Relaxed structures from a DFT study of Bi on Se's site in GeSe (Pnma)

They can include metastable forms and reference structures, such as a clean host or a free molecule. Learned potentials proposed many of the starting structures, and made any amorphous part.

A periodic cell (BiGe24Se23, charge -1), relaxed in r2SCAN+rVV10 with forces of up to 0.13 eV/Å left:
48
Lattice="0 -3.7969 -9.0978 0 -11.3908 0 -10.9665 0 -4.5489" pbc="T T T"
Se -9.236 -12.276 -11.459
Se -9.305 -8.515 -11.502
Se -9.24 -4.764 -11.485
Ge -6.755 -12.172 -10.877
Ge -6.743 -4.798 -10.894
Ge -6.837 -8.497 -10.826
Ge -1.296 -12.362 -9.599
Ge -1.355 -8.561 -9.578
Ge -1.313 -4.779 -9.595
Se -7.178 -10.354 -9.159
Se -7.163 -6.641 -9.165
Se -3.768 -12.389 -9.006
Se -3.829 -8.609 -9.007
Se -3.775 -4.814 -9.01
Bi -7.017 -2.796 -9.027
Ge -9.659 -10.443 -8.579
Ge -9.646 -6.622 -8.589
Ge -9.742 -2.823 -8.557
Ge -4.173 -2.928 -7.353
Ge -4.141 -10.517 -7.323
Ge -4.149 -6.71 -7.33
Se -9.368 -12.282 -6.856
Se -9.335 -8.537 -6.916
Se -9.356 -4.748 -6.888
Se -1.647 -10.468 -6.74
Se -1.657 -6.668 -6.748
Se -1.622 -2.883 -6.732
Ge -6.844 -4.699 -6.37
Ge -6.864 -12.27 -6.334
Ge -6.854 -8.507 -6.315
Ge -1.267 -12.383 -5.054
Ge -1.303 -8.558 -5.079
Ge -1.301 -4.751 -5.045
Se -7.22 -6.607 -4.7
Se -7.14 -2.817 -4.701
Se -7.166 -10.382 -4.599
Se -3.764 -12.396 -4.482
Se -3.779 -8.584 -4.483
Se -3.79 -4.796 -4.49
Ge -9.659 -6.632 -4.084
Ge -9.615 -2.832 -4.083
Ge -9.619 -10.412 -3.991
Ge -4.15 -10.507 -2.823
Ge -4.158 -6.697 -2.803
Ge -4.213 -2.9 -2.826
Se -1.676 -10.471 -2.176
Se -1.664 -6.673 -2.166
Se -1.713 -2.882 -2.159

A periodic cell (BiGe24Se23, charge +1), relaxed in r2SCAN+rVV10 with forces of up to 0.10 eV/Å left:
48
Lattice="0 -3.7969 -9.0978 0 -11.3908 0 -10.9665 0 -4.5489" pbc="T T T"
Se -9.372 -8.472 -11.582
Se -9.221 -12.304 -11.476
Se -9.431 -4.742 -11.538
Ge -6.726 -12.163 -10.875
Ge -6.905 -8.382 -10.924
Ge -7.1 -4.683 -10.757
Ge -1.331 -8.587 -9.584
Ge -1.328 -4.711 -9.623
Se -7.124 -10.277 -9.271
Se -7.319 -6.608 -9.178
Se -3.796 -4.777 -9.054
Se -3.757 -12.393 -8.996
Se -3.813 -8.582 -9.037
Bi -7.136 -2.613 -8.853
Ge -9.565 -10.501 -8.697
Ge -9.769 -6.738 -8.471
Ge -10.345 -3.083 -8.282
Ge -4.111 -10.478 -7.355
Ge -4.178 -6.684 -7.373
Ge -4.073 -2.916 -7.321
Se -8.975 -12.488 -7.178
Se -9.279 -8.668 -6.881
Se -1.63 -10.468 -6.765
Se -9.343 -4.839 -6.793
Se -1.601 -2.881 -6.762
Se -1.696 -6.65 -6.748
Ge -6.788 -8.508 -6.294
Ge -6.669 -4.661 -6.286
Ge -6.418 -12.239 -6.078
Ge -1.332 -12.343 -5.096
Ge -1.287 -8.549 -5.077
Ge -1.398 -4.774 -5.082
Se -7.172 -6.595 -4.683
Se -7.076 -2.799 -4.582
Se -3.823 -12.385 -4.5
Se -7.045 -10.357 -4.495
Se -3.767 -8.568 -4.499
Se -3.853 -4.779 -4.483
Ge -9.598 -2.81 -4.204
Ge -9.543 -10.381 -4.091
Ge -9.632 -6.632 -4.116
Ge -4.158 -10.452 -2.811
Ge -4.186 -6.721 -2.802
Ge -4.234 -2.89 -2.825
Se -1.661 -10.457 -2.231
Se -1.681 -6.664 -2.181
Se -1.67 -2.868 -2.194
Ge -1.286 -8.564 -0.535

A periodic cell (BiGe24Se23, charge +3), relaxed in r2SCAN+rVV10:
48
Lattice="0 -3.7969 -9.0978 0 -11.3908 0 -10.9665 0 -4.5489" pbc="T T T"
Ge -9.534 -10.541 -13.01
Se -9.584 -4.791 -11.592
Se -9.365 -8.535 -11.479
Se -9.482 -12.559 -11.329
Ge -6.843 -8.259 -10.93
Ge -7.195 -4.688 -10.946
Ge -5.809 -11.74 -10.652
Ge -1.402 -4.702 -9.573
Bi -7.622 -13.607 -9.539
Ge -1.292 -8.652 -9.509
Se -6.936 -10.08 -9.168
Se -7.282 -6.443 -9.221
Se -3.899 -4.821 -9.093
Se -3.874 -12.365 -9.029
Se -3.786 -8.631 -9.043
Ge -9.436 -10.421 -8.73
Ge -9.729 -6.687 -8.541
Ge -10.527 -3.026 -8.179
Ge -4.197 -6.734 -7.384
Ge -4.272 -2.973 -7.388
Ge -4.141 -10.436 -7.308
Se -8.96 -12.476 -7.216
Se -9.196 -8.582 -6.946
Se -1.659 -10.536 -6.783
Se -1.696 -6.688 -6.819
Se -9.446 -4.862 -6.754
Se -1.792 -2.904 -6.842
Ge -6.722 -8.499 -6.231
Ge -6.902 -4.668 -6.212
Ge -6.436 -12.278 -6.036
Ge -1.345 -4.788 -5.203
Ge -1.392 -12.435 -5.143
Ge -1.228 -8.591 -5.148
Se -3.817 -4.771 -4.564
Se -3.89 -12.425 -4.469
Se -7.129 -10.374 -4.526
Se -3.71 -8.615 -4.544
Se -7.074 -6.608 -4.516
Se -7.216 -2.786 -4.498
Ge -9.645 -10.488 -4.162
Ge -9.74 -2.921 -4.155
Ge -3.934 -6.694 -2.969
Ge -4.132 -10.478 -2.808
Ge -4.205 -2.953 -2.819
Se -1.655 -10.502 -2.267
Se -1.578 -6.695 -2.196
Se -1.683 -2.919 -2.101
Ge -1.318 -8.635 -0.581

A periodic cell (BiGe24Se23, atomic moments summing to 0.7 μB), relaxed in r2SCAN+rVV10 with forces of up to 0.12 eV/Å left:
48
Lattice="0 -3.7969 -9.0978 0 -11.3908 0 -10.9665 0 -4.5489" pbc="T T T"
Se -9.181 -12.294 -11.476
Se -9.263 -8.527 -11.519
Se -9.189 -4.733 -11.491
Ge -6.707 -4.826 -10.856
Ge -6.712 -12.143 -10.837
Ge -6.816 -8.495 -10.771
Ge -1.353 -12.373 -9.602
Ge -1.367 -8.594 -9.57
Ge -1.347 -4.771 -9.592
Se -7.215 -10.356 -9.115
Se -7.223 -6.638 -9.131
Bi -7.19 -2.797 -9.063
Se -3.82 -12.419 -8.994
Se -3.837 -8.618 -8.996
Se -3.8 -4.809 -8.984
Ge -9.716 -10.435 -8.556
Ge -9.717 -6.627 -8.556
Ge -9.925 -2.834 -8.388
Ge -4.163 -10.527 -7.325
Ge -4.121 -6.722 -7.307
Ge -4.071 -2.933 -7.279
Se -9.368 -8.531 -6.893
Se -9.416 -12.275 -6.803
Se -1.655 -10.484 -6.76
Se -1.616 -6.68 -6.755
Se -9.383 -4.765 -6.823
Se -1.579 -2.886 -6.76
Ge -6.892 -12.307 -6.38
Ge -6.852 -8.487 -6.388
Ge -6.849 -4.643 -6.405
Ge -1.292 -12.365 -5.074
Ge -1.3 -8.576 -5.085
Ge -1.295 -4.769 -5.066
Se -7.102 -10.389 -4.673
Se -7.157 -6.582 -4.749
Se -7.104 -2.806 -4.699
Se -3.77 -12.41 -4.508
Se -3.776 -8.592 -4.502
Se -3.771 -4.806 -4.532
Ge -9.588 -6.642 -4.096
Ge -9.572 -2.829 -4.069
Ge -9.541 -10.413 -4.038
Ge -4.177 -10.511 -2.851
Ge -4.165 -6.704 -2.834
Ge -4.203 -2.921 -2.849
Se -1.706 -10.479 -2.185
Se -1.684 -6.683 -2.177
Se -1.716 -2.896 -2.146

A periodic cell (BiGe24Se23, charge +2, atomic moments summing to 0.7 μB), relaxed in r2SCAN+rVV10 with forces of up to 0.15 eV/Å left:
48
Lattice="0 -3.7969 -9.0978 0 -11.3908 0 -10.9665 0 -4.5489" pbc="T T T"
Ge -9.467 -10.605 -12.97
Se -9.404 -4.793 -11.635
Se -9.244 -8.589 -11.448
Se -9.349 -12.586 -11.337
Ge -6.948 -4.676 -11.029
Ge -6.766 -8.333 -10.817
Ge -5.786 -11.917 -10.491
Ge -1.415 -12.398 -9.644
Bi -7.591 -13.803 -9.503
Ge -1.32 -8.658 -9.547
Ge -1.419 -4.71 -9.549
Se -7.224 -6.431 -9.227
Se -6.976 -10.182 -9.095
Se -3.789 -8.607 -9.017
Se -3.89 -4.812 -9.007
Se -3.898 -12.405 -8.897
Ge -9.541 -10.416 -8.658
Ge -9.695 -6.614 -8.634
Ge -10.42 -2.842 -8.147
Ge -4.141 -10.41 -7.257
Ge -4.117 -6.739 -7.321
Ge -4.171 -3.064 -7.156
Se -9.255 -8.493 -6.988
Se -9.443 -12.224 -6.804
Se -1.624 -10.493 -6.79
Se -1.589 -6.696 -6.819
Se -9.472 -4.818 -6.826
Se -1.651 -2.855 -6.83
Ge -6.948 -12.365 -6.328
Ge -6.764 -8.508 -6.33
Ge -6.945 -4.67 -6.336
Ge -1.18 -4.769 -5.208
Ge -1.326 -12.373 -5.121
Ge -1.197 -8.575 -5.126
Se -7.17 -10.429 -4.67
Se -3.72 -4.748 -4.669
Se -3.822 -12.394 -4.557
Se -3.712 -8.599 -4.57
Se -7.052 -6.596 -4.635
Se -7.236 -2.843 -4.627
Ge -9.672 -10.479 -4.184
Ge -9.705 -2.983 -4.097
Ge -4.104 -6.679 -3.006
Ge -4.185 -2.927 -2.951
Ge -4.187 -10.483 -2.889
Se -1.753 -10.477 -2.205
Se -1.73 -6.699 -2.189
Se -1.697 -2.898 -2.108

A periodic cell (BiGe24Se23, charge +3), relaxed in r2SCAN+rVV10 with forces of up to 0.11 eV/Å left:
48
Lattice="0 -3.7969 -9.0978 0 -11.3908 0 -10.9665 0 -4.5489" pbc="T T T"
Se -9.394 -8.47 -11.57
Se -9.468 -4.698 -11.603
Se -9.337 -12.33 -11.503
Ge -6.748 -11.921 -11.356
Ge -6.914 -8.33 -11.015
Ge -7.104 -4.569 -10.896
Ge -1.428 -12.43 -9.56
Ge -1.34 -4.661 -9.568
Se -7.067 -10.307 -9.433
Ge -1.392 -8.668 -9.447
Se -7.293 -6.495 -9.271
Se -3.899 -8.58 -9.098
Se -3.847 -4.775 -9.052
Se -3.979 -12.468 -9.039
Ge -9.471 -10.509 -8.764
Ge -9.744 -6.772 -8.643
Bi -7.413 -3.33 -8.285
Ge -10.747 -3.042 -8.266
Ge -4.276 -10.484 -7.421
Ge -4.203 -6.699 -7.394
Ge -4.058 -2.921 -7.337
Se -8.874 -12.513 -7.233
Se -9.19 -8.608 -6.976
Se -9.442 -4.778 -6.999
Se -1.757 -10.473 -6.853
Se -1.712 -6.672 -6.818
Se -1.619 -2.888 -6.793
Ge -6.731 -8.466 -6.272
Ge -6.475 -12.212 -6.125
Ge -5.906 -4.537 -5.887
Ge -1.331 -12.303 -5.153
Ge -1.288 -8.589 -5.15
Ge -1.33 -4.805 -5.209
Se -7.078 -10.343 -4.577
Se -3.78 -12.413 -4.529
Se -3.743 -8.601 -4.51
Se -7.07 -6.611 -4.474
Se -6.982 -2.694 -4.461
Se -3.738 -4.809 -4.312
Ge -9.592 -10.368 -4.193
Ge -9.555 -2.823 -4.232
Ge -9.665 -6.636 -4.09
Ge -4.13 -10.503 -2.83
Ge -4.184 -2.827 -2.767
Ge -4.081 -6.833 -2.746
Se -1.647 -10.463 -2.226
Se -1.664 -6.719 -2.11
Se -1.695 -2.893 -2.057

A periodic cell (BiGe24Se23, charge +3), relaxed in r2SCAN+rVV10 with forces of up to 0.16 eV/Å left:
48
Lattice="0 -3.7969 -9.0978 0 -11.3908 0 -10.9665 0 -4.5489" pbc="T T T"
Ge -9.661 -6.534 -13.023
Se -9.266 -12.185 -11.487
Se -9.361 -8.521 -11.431
Se -9.271 -4.582 -11.363
Ge -6.817 -11.242 -11.299
Ge -6.876 -5.19 -11.156
Bi -5.934 -13.822 -10.551
Ge -6.894 -8.506 -10.634
Ge -1.38 -12.427 -9.522
Ge -1.352 -8.719 -9.417
Ge -1.372 -4.8 -9.447
Se -3.88 -8.641 -9.089
Se -7.312 -6.451 -9.05
Se -3.866 -4.863 -9.016
Se -3.902 -12.534 -8.909
Se -7.147 -10.373 -8.927
Ge -9.638 -10.451 -8.509
Ge -9.82 -6.61 -8.508
Ge -10.538 -2.799 -8.166
Ge -4.305 -10.448 -7.351
Ge -4.167 -6.787 -7.34
Ge -4.13 -3.065 -7.222
Se -1.699 -10.531 -6.913
Se -9.342 -8.496 -6.871
Se -9.378 -12.315 -6.806
Se -1.625 -6.662 -6.807
Se -9.624 -4.704 -6.787
Se -1.64 -2.917 -6.758
Ge -7.136 -4.509 -6.54
Ge -6.845 -8.431 -6.408
Ge -6.87 -12.319 -6.223
Ge -0.982 -8.618 -5.306
Ge -1.266 -12.338 -5.196
Ge -1.309 -4.805 -5.085
Se -7.175 -6.436 -4.905
Se -7.127 -10.314 -4.621
Se -3.59 -8.58 -4.605
Se -3.796 -12.432 -4.503
Se -3.758 -4.845 -4.456
Se -7.167 -2.818 -4.53
Ge -9.679 -6.577 -4.118
Ge -9.575 -10.328 -4.04
Ge -3.799 -10.451 -3.098
Ge -4.012 -6.775 -2.839
Ge -4.15 -2.951 -2.797
Se -1.599 -10.533 -2.138
Se -1.611 -6.744 -2.09
Se -1.664 -2.935 -2.034

A periodic cell (BiGe24Se23, charge +2, atomic moments summing to 0.7 μB), relaxed in r2SCAN+rVV10:
48
Lattice="0 -3.7969 -9.0978 0 -11.3908 0 -10.9665 0 -4.5489" pbc="T T T"
Se -9.449 -12.222 -11.549
Se -9.302 -8.496 -11.525
Se -9.198 -4.67 -11.456
Ge -6.856 -8.597 -10.884
Ge -6.706 -4.847 -10.884
Ge -7.117 -12.331 -10.651
Ge -1.4 -12.372 -9.578
Ge -1.247 -4.691 -9.548
Ge -1.385 -8.698 -9.449
Se -7.13 -6.711 -9.242
Se -7.261 -10.395 -9.147
Se -3.902 -12.434 -9.001
Se -3.89 -8.58 -9.031
Se -3.731 -4.797 -9.019
Bi -7.086 -3.071 -8.762
Ge -9.603 -6.571 -8.684
Ge -9.766 -10.347 -8.487
Ge -10.585 -2.752 -8.185
Ge -4.136 -6.683 -7.364
Ge -4.278 -10.494 -7.347
Ge -3.976 -2.922 -7.302
Se -9.09 -4.525 -7.186
Se -9.321 -8.384 -6.887
Se -9.418 -12.249 -6.816
Se -1.741 -10.433 -6.822
Se -1.653 -6.689 -6.782
Se -1.525 -2.884 -6.761
Ge -6.869 -12.267 -6.296
Ge -6.826 -8.466 -6.34
Ge -6.008 -4.692 -5.928
Ge -1.231 -12.284 -5.151
Ge -1.317 -8.586 -5.091
Ge -1.302 -4.804 -5.143
Se -7.149 -10.333 -4.631
Se -7.009 -6.634 -4.566
Se -3.694 -12.417 -4.536
Se -3.778 -8.611 -4.494
Se -6.94 -2.72 -4.529
Se -3.81 -4.847 -4.417
Ge -9.532 -6.511 -4.2
Ge -9.618 -10.415 -4.078
Ge -9.457 -2.788 -4.076
Ge -4.132 -10.547 -2.848
Ge -4.162 -2.843 -2.843
Ge -4.197 -6.821 -2.732
Se -1.665 -10.456 -2.18
Se -1.708 -6.693 -2.143
Se -1.642 -2.915 -2.056

A periodic cell (BiGe24Se23, charge +1), relaxed in r2SCAN+rVV10 with forces of up to 0.11 eV/Å left:
48
Lattice="0 -3.7969 -9.0978 0 -11.3908 0 -10.9665 0 -4.5489" pbc="T T T"
Se -9.304 -12.273 -11.604
Se -9.332 -8.534 -11.615
Se -9.278 -4.769 -11.586
Ge -6.92 -8.524 -10.856
Ge -6.912 -12.274 -10.765
Ge -6.885 -4.831 -10.816
Ge -1.389 -12.389 -9.636
Ge -1.405 -8.657 -9.564
Ge -1.296 -4.763 -9.625
Se -7.296 -10.386 -9.199
Se -7.314 -6.692 -9.197
Se -3.896 -8.626 -9.055
Se -3.769 -4.826 -9.063
Se -3.872 -12.458 -9.026
Bi -7.216 -2.891 -8.895
Ge -9.765 -10.481 -8.534
Ge -9.791 -6.67 -8.519
Ge -10.423 -2.99 -8.22
Ge -4.231 -10.533 -7.369
Ge -4.176 -6.716 -7.394
Ge -4.045 -2.961 -7.339
Se -9.281 -12.396 -6.915
Se -9.339 -8.572 -6.859
Se -9.261 -4.771 -6.92
Se -1.715 -10.5 -6.807
Se -1.699 -6.711 -6.781
Se -1.579 -2.945 -6.81
Ge -6.807 -8.522 -6.364
Ge -6.706 -12.282 -6.322
Ge -6.246 -4.66 -6.196
Ge -1.278 -12.378 -5.152
Ge -1.349 -8.611 -5.095
Ge -1.387 -4.835 -5.123
Se -7.088 -6.614 -4.714
Se -3.755 -12.455 -4.557
Se -7.093 -10.392 -4.618
Se -7.005 -2.78 -4.646
Se -3.827 -8.649 -4.525
Se -3.878 -4.878 -4.478
Ge -9.561 -6.577 -4.257
Ge -9.516 -2.852 -4.216
Ge -9.553 -10.432 -4.145
Ge -4.182 -10.578 -2.871
Ge -4.286 -2.909 -2.876
Ge -4.292 -6.839 -2.799
Se -1.696 -10.499 -2.222
Se -1.773 -6.714 -2.186
Se -1.724 -2.925 -2.172

A periodic cell (BiGe24Se23, charge +1), relaxed in r2SCAN+rVV10:
48
Lattice="0 -3.7969 -9.0978 0 -11.3908 0 -10.9665 0 -4.5489" pbc="T T T"
Ge -9.423 -10.636 -12.954
Se -9.314 -4.789 -11.598
Se -9.215 -8.603 -11.453
Se -9.235 -12.58 -11.319
Ge -6.828 -4.745 -11.009
Ge -6.744 -8.403 -10.763
Ge -5.742 -12.106 -10.455
Ge -1.366 -8.644 -9.573
Ge -1.425 -4.711 -9.548
Bi -7.519 -13.938 -9.405
Se -7.221 -6.49 -9.173
Se -6.997 -10.282 -9.086
Se -3.827 -8.591 -9.01
Se -3.88 -4.768 -8.971
Se -3.83 -12.418 -8.85
Ge -9.551 -10.448 -8.679
Ge -9.702 -6.627 -8.657
Ge -10.381 -2.838 -8.188
Ge -4.142 -10.413 -7.251
Ge -4.099 -6.715 -7.308
Ge -4.089 -3.037 -7.073
Se -9.311 -8.509 -7.003
Se -9.512 -12.218 -6.788
Se -1.619 -10.453 -6.794
Se -1.576 -6.683 -6.789
Se -9.532 -4.822 -6.821
Se -1.565 -2.829 -6.809
Ge -7.023 -12.361 -6.4
Ge -6.813 -8.51 -6.413
Ge -7.021 -4.63 -6.44
Ge -1.293 -12.323 -5.113
Ge -1.253 -8.553 -5.093
Ge -1.267 -4.738 -5.149
Se -3.774 -4.717 -4.754
Se -7.17 -10.416 -4.722
Se -7.046 -6.557 -4.744
Se -7.206 -2.84 -4.681
Se -3.798 -12.356 -4.557
Se -3.762 -8.575 -4.57
Ge -9.642 -10.463 -4.121
Ge -9.655 -2.96 -4.075
Ge -4.253 -6.645 -2.991
Ge -4.226 -2.915 -3.004
Ge -4.188 -10.442 -2.897
Se -1.764 -10.454 -2.19
Se -1.807 -6.682 -2.209
Se -1.726 -2.88 -2.129
Ge -1.372 -8.552 -0.57

A periodic cell (BiGe24Se23, charge +3), relaxed in r2SCAN+rVV10:
48
Lattice="0 -3.7969 -9.0978 0 -11.3908 0 -10.9665 0 -4.5489" pbc="T T T"
Ge -9.525 -10.53 -12.981
Se -9.528 -4.768 -11.597
Se -9.34 -8.511 -11.474
Se -9.483 -12.548 -11.315
Ge -6.837 -8.213 -10.902
Ge -7.143 -4.599 -10.9
Ge -5.824 -11.694 -10.678
Ge -1.362 -4.724 -9.567
Bi -7.616 -13.556 -9.515
Ge -1.268 -8.678 -9.502
Se -6.944 -10.048 -9.174
Se -7.264 -6.392 -9.205
Se -3.768 -8.641 -9.06
Se -3.873 -4.853 -9.125
Se -3.9 -12.392 -9.048
Ge -9.481 -10.385 -8.688
Ge -9.706 -6.632 -8.547
Ge -10.513 -2.981 -8.191
Ge -4.196 -6.754 -7.404
Ge -4.304 -3.019 -7.427
Ge -4.165 -10.46 -7.336
Se -9.093 -12.388 -7.118
Se -9.208 -8.539 -6.942
Se -1.675 -10.559 -6.791
Se -1.694 -6.726 -6.816
Se -9.435 -4.828 -6.772
Se -1.819 -2.928 -6.834
Ge -6.733 -8.475 -6.234
Ge -6.887 -4.667 -6.217
Ge -6.575 -12.271 -6.12
Ge -1.22 -8.631 -5.152
Ge -1.32 -4.822 -5.216
Ge -1.417 -12.454 -5.139
Se -7.122 -10.373 -4.55
Se -3.895 -12.459 -4.483
Se -3.706 -8.648 -4.547
Se -7.064 -6.609 -4.502
Se -3.808 -4.82 -4.534
Se -7.212 -2.791 -4.549
Ge -9.632 -10.477 -4.159
Ge -9.713 -2.905 -4.142
Ge -3.893 -6.748 -2.974
Ge -4.138 -10.534 -2.807
Ge -4.201 -2.972 -2.81
Se -1.655 -10.53 -2.257
Se -1.558 -6.722 -2.188
Se -1.658 -2.945 -2.095
Ge -1.339 -8.666 -0.567

A periodic cell (BiGe48Se47, atomic moments summing to 0.7 μB), relaxed in r2SCAN+rVV10:
96
Lattice="-10.9665 0 9.0978 10.9665 0 9.0978 0 11.3908 9.0978" pbc="T T T"
Se -1.599 0.943 2.328
Ge -1.327 2.826 4.04
Bi 3.868 0.975 4.597
Ge 1.332 4.788 5.08
Ge 1.124 0.966 5.261
Ge -4.165 0.935 6.302
Se 1.614 6.676 6.778
Se -1.674 0.94 6.941
Se 1.522 2.915 6.86
Se -1.633 4.73 6.9
Ge 4.022 2.857 7.315
Ge -1.383 2.846 8.627
Ge -1.341 6.636 8.592
Se 3.848 0.972 9.019
Se -7.072 0.969 9.078
Se 7.123 2.831 9.15
Se 3.854 4.768 9.051
Se -3.876 2.844 9.187
Se -3.843 6.64 9.159
Ge 1.343 0.966 9.628
Ge 1.352 4.775 9.643
Ge 1.366 8.567 9.645
Ge -9.555 0.97 9.655
Ge -4.125 0.932 10.887
Ge 6.861 0.937 10.858
Ge -4.134 4.743 10.881
Ge 6.855 4.724 10.858
Ge -4.108 8.533 10.852
Se -9.259 2.868 11.35
Se 1.63 2.856 11.326
Se 1.7 10.452 11.34
Se -1.616 0.94 11.438
Se -1.612 4.745 11.444
Se 1.629 6.663 11.353
Se -1.602 8.54 11.438
Ge 4.132 2.861 11.907
Ge -6.737 3.047 11.867
Ge 4.127 6.636 11.93
Ge -6.835 6.708 11.933
Ge 4.222 10.302 11.864
Ge -1.335 2.841 13.137
Ge -1.345 6.64 13.145
Ge -1.326 10.446 13.134
Se 3.865 0.969 13.614
Se 3.862 4.735 13.619
Se -7.11 4.834 13.638
Se 3.852 8.501 13.638
Se -7.106 8.599 13.623
Se -3.833 2.831 13.727
Se 7.132 2.83 13.71
Se -3.848 6.639 13.708
Se 7.119 6.627 13.713
Se -3.834 10.44 13.705
Ge 1.359 0.965 14.197
Ge 1.357 4.74 14.185
Ge 1.331 8.535 14.177
Ge -4.118 4.74 15.421
Ge 6.84 4.726 15.413
Ge -4.128 8.536 15.406
Ge 6.844 8.519 15.422
Ge -4.065 0.933 15.451
Se 1.637 2.857 15.9
Se 1.617 6.647 15.877
Se -1.567 0.943 15.991
Se -1.613 4.741 15.98
Se -1.634 8.54 15.994
Se 9.349 8.532 15.984
Se 1.522 10.41 15.957
Ge -6.846 6.657 16.439
Ge 4.125 6.675 16.435
Ge 4.02 10.49 16.409
Ge 4.142 2.875 16.465
Ge -6.822 10.459 16.467
Ge -1.334 2.852 17.694
Ge -1.349 6.636 17.689
Ge -1.381 10.42 17.723
Ge 9.63 10.423 17.695
Se 3.861 4.791 18.14
Se -7.106 8.538 18.142
Se 3.862 8.565 18.139
Se 7.12 10.437 18.248
Se -3.851 6.626 18.262
Se -3.874 10.419 18.285
Ge 1.362 8.553 18.731
Ge 1.365 4.758 18.753
Ge -4.136 8.517 19.984
Se 1.634 6.668 20.449
Se 1.638 10.461 20.419
Se -1.604 4.732 20.539
Se -1.612 8.53 20.541
Ge 4.14 10.474 21.006
Ge -1.344 6.635 22.241
Ge -1.335 10.43 22.235
Se -3.835 10.434 22.828
Ge 1.355 8.586 23.285
Se 1.639 10.467 25.003

A periodic cell (BiGe48Se47, charge +2, atomic moments summing to 0.7 μB), relaxed in r2SCAN+rVV10:
96
Lattice="-10.9665 0 9.0978 10.9665 0 9.0978 0 11.3908 9.0978" pbc="T T T"
Se -1.646 0.938 2.251
Ge -1.357 2.812 3.948
Bi 3.448 1.207 4.205
Ge 1.398 4.747 5.013
Ge 0.66 0.979 5.461
Ge -4.185 0.963 6.205
Ge 6.88 0.876 6.42
Se 1.653 6.647 6.7
Se -1.612 4.752 6.803
Se -1.629 0.952 6.949
Se 1.521 2.948 6.869
Ge 4.05 2.833 7.33
Ge -1.306 6.658 8.487
Ge -1.303 2.936 8.581
Se 3.877 4.743 9.02
Se -7.1 0.947 9.092
Se 3.851 0.985 9.074
Se -3.823 2.859 9.089
Se 7.105 2.857 9.104
Se -3.846 6.665 9.091
Ge 1.353 8.47 9.53
Ge -9.605 0.934 9.64
Ge 1.352 0.969 9.646
Ge 1.374 4.76 9.609
Ge -4.066 4.75 10.735
Ge 6.806 0.946 10.792
Ge -4.073 0.973 10.829
Ge 6.864 4.74 10.841
Ge -4.141 8.55 10.809
Se 1.579 10.351 11.223
Se 1.616 2.874 11.333
Se 1.62 6.647 11.312
Se -1.591 0.969 11.407
Se -1.622 4.767 11.42
Se -1.626 8.542 11.396
Se -9.251 2.602 11.53
Ge 4.064 10.35 11.742
Ge 4.126 2.898 11.914
Ge 4.117 6.68 11.923
Ge -6.773 6.762 11.925
Ge -5.796 3.187 12.309
Ge -1.238 2.864 13.051
Ge -1.323 6.679 13.132
Ge -1.375 10.452 13.062
Se 3.884 1 13.615
Se 7.107 2.845 13.638
Se 3.883 4.78 13.627
Se 7.11 6.634 13.645
Se -7.074 8.627 13.618
Se 3.832 8.594 13.605
Se -6.96 4.925 13.689
Se -3.819 6.679 13.716
Se -3.856 10.451 13.662
Se -3.784 2.89 13.869
Ge 1.388 0.986 14.209
Ge 1.396 4.755 14.207
Ge 1.332 8.537 14.226
Ge 6.837 4.739 15.356
Ge 6.825 8.517 15.359
Ge -4.125 8.579 15.405
Ge -4.086 4.891 15.532
Se 1.641 2.875 15.921
Se 1.65 6.636 15.925
Se 9.341 8.549 15.896
Se -1.591 0.963 15.963
Se -1.586 4.77 15.992
Se -1.616 8.557 15.991
Se 1.54 10.413 15.99
Ge -6.803 6.652 16.418
Ge 4.137 2.844 16.487
Ge 4.158 6.645 16.487
Ge -6.83 10.465 16.458
Ge 4.055 10.51 16.454
Ge 9.631 10.419 17.636
Ge -1.341 2.858 17.701
Ge -1.31 6.663 17.699
Ge -1.332 10.393 17.741
Se -7.105 8.529 18.122
Se 3.889 8.589 18.143
Se 3.947 4.727 18.228
Se 7.105 10.436 18.18
Se -3.847 10.466 18.249
Se -3.823 6.665 18.269
Ge 1.379 8.556 18.741
Ge 1.522 4.632 18.935
Ge -4.134 8.563 19.974
Se 1.622 10.465 20.436
Se -1.572 4.732 20.488
Se 1.69 6.641 20.477
Se -1.618 8.565 20.542
Ge 4.13 10.505 20.996
Ge -1.351 6.641 22.217
Ge -1.379 10.457 22.25
Se -3.903 10.481 22.796
Ge 1.379 8.587 23.243
Se 1.633 10.459 24.986
